DFT results

Crystal	Symmetry	Case	Functional	Remark	Result	measured
KInOSe	Pmm2, orthorhombic	+2.4% strain along [100], no Poisson relaxation	LDA	-	density of states within about 0.2 eV of the Fermi energy 0.171 states/eV per atom; Fermi velocity averaged over the Fermi surface 3.211 10⁵ m/s; strain energy 4.149 meV/atom; uniaxial stress (tension positive) 2.202 GPa	-
RuFeBr6	-	sheet, +0.8% biaxial strain in its plane	GGA-PBE	doubtful	electron work function 5.70 eV	-
Ag2Cu2SeTe	P4mm, tetragonal	-	WC	-	cell volume per atom 18.2 A^3/atom	-
Fe3IrPt3Ni5	Pmmm, orthorhombic	-	GGA-PBEsol	-	density of states within about 0.4 eV of the Fermi energy 1.028 states/eV per atom; electron spin polarization in an energy window around E_F -37.65 %; maximum site-projected spin moment 3.014 Bohr magnetons	-
cubic perovskite YAlO3	Pm-3m	at 10 GPa	HSE06@PBE	-	calculated band gap E_g 4.77 eV	-
PbCaTi2O6	Cmcm	-	HSEsol	-	calculated min. direct gap 2.221 eV	-
ZrTi2Si2Ge	Cmmm, orthorhombic	under an applied pressure of 10 GPa	r2SCAN+rVV10	-	cell volume per atom 14.9 A^3/atom	-
Co3Cu4	R-3m, rhombohedral	(0001)-plane biaxial strain: +1%	GGA-PBEsol	-	density of states within about 0.2 eV of the Fermi energy 0.948 states/eV per atom; electron spin polarization in an energy window around E_F -63.95 %; maximum site-projected spin moment 1.601 Bohr magnetons; strain energy 2.440 meV/atom; direction-averaged in-plane stress σ_ip (positive for tension) 3.969 GPa	-
NiCu7	Cmmm	at 12 GPa	EAM (force field)	-	cell volume per atom 10.8 A^3/atom	-
thallium indium disulfide-II	-	-	GGA-PBE	-	calculated band gap E_g 0.47 eV	TlInS2 (monoclinic layered, C2/c): band gap = 2.23 eV (300 K, optical measurements)
PtNiSi2	Pmn21	at 6 GPa	PET-OMat-S (machine-learned potential)	-	cell volume per atom 13.4 A^3/atom	-
cubic lanthanum cobalt oxide	Pm-3m, cubic	under an applied pressure of 7.5 GPa	GGA-PBEsol	-	density of states within about 0.2 eV of the Fermi energy 0.805 states/eV per atom; electron spin polarization in an energy window around E_F -79.84 %	-
Ba2LaFe3O9	P-3m1, trigonal	under an applied pressure of 10 GPa	SCAN	-	total magnetic moment per atom 0.75 μ_B/atom	-
AgBSi	P6_3/mmc, hexagonal	-	r²SCAN	-	density of states within about 0.2 eV of the Fermi energy 0.141 states/eV per atom	-
Co3PdSi4	R3, rhombohedral	under an applied pressure of 16 GPa	GGA-PBEsol	-	unit-cell parameter a 6.192 Å; unit-cell parameter c 7.722 Å; volumetric mass density 7.685 g/cc; average distance from each atom to its closest neighbor 2.292 Å; shortest Co–X distance (X in the first shell) 2.281 Å; d_max from Co to its first coordination shell 2.736 Å	-
ordered In0.75Ga0.25P	P-43m, cubic	-	PBE+D3	-	cell volume per atom 24.6 A^3/atom	-